First-principles data

Measurements on Sn (I41/amd) find a work function of 4.38 eV (clean surface in vacuum).
Q: What does PBEsol give for the (001) surface of beta-Sn (I41/amd) (4.0 Å film) (remark: doubtful)?
A: The workfunction is 4.60 eV.

Q: What does r2SCAN give for Al$_6$As$_4$SbP (C222, orthorhombic)?
A: The theoretical largest gap near E$_F$ is 1.516 eV and the theoretical energy separation between the highest filled and lowest empty states is 1.516 eV.

Q: What does PBE give for CdZnHg$_2$Te$_4$ (I-42m, tetragonal)?
A: The V/N is 34.5 Å³/atom.

Q: What does PBEsol give for TiCo2InN (P4/mmm)?
A: The magnetic moment is 0.42 μB per atom.

Q: What does PBEsol give for the ZnMgSSe (11-20) surface (P3m1, trigonal) (10.0 Å thick film)?
A: The surface energy per unit area is 0.45 J m-2.

Task: estimate the vdW-DF result for Ca substituting for K in rhombohedral KNbO3 (R3m) (1 in 7) (remark: doubtful: it includes the strain energy of another functional's geometry).
Answer: ΔE$_{sub}$ -1.71 eV

In the lab, MnK2S2 (Ibam) shows an ordered moment of 2.279 μB (orthorhombic MnK2S2 type, single crystal, for Mn, 4 K, single-crystal neutron diffraction).
Task: estimate the r2SCAN result for MnK$_2$S$_2$ (Ibam, orthorhombic).
Answer: highest spin magnetic moment among all atomic sites 4.311 μ_B

Q: What does PBEsol give for a thin film exposing the (11-20) face of AlSrGe (around 11 Å in thickness, indices relative to the ordered structure's axes)?
A: The density of states N(E) averaged over approximately E$_F$ ± 0.2 eV is 0.452 states/eV per atom.

Task: estimate the PBEsol+D3(BJ) result for a (10-10) film of CaGa2 (about 8 Å thick, with Sn for the outermost Ga).
Answer: workfunction 4.58 eV

Q: What does PBEsol give for the Cd$_{In}$ defect (4-fold site) in In$_6$Au$_4$K (P-6m2, hexagonal) (16.7% Cd doping)?
A: The density of states N(E) averaged over approximately E$_F$ ± 0.4 eV is 0.326 states/eV per atom.

Task: estimate the HSEsol result for the Ga$_{Si}$ defect (site 2 of 2) in LuSi$_2$NbO$_8$ (I-4m2, tetragonal) (1 out of 6) (remark: doubtful).
Answer: M$_{tot}$ per cell 1 μ_B

Q: What does HSE06@PBE give for the CdPbSeTe (11-20) surface (R3m, rhombohedral) (6.5 Å thick film)?
A: The theoretical lowest direct band-gap energy E$_{dir}$ is 2.406 eV.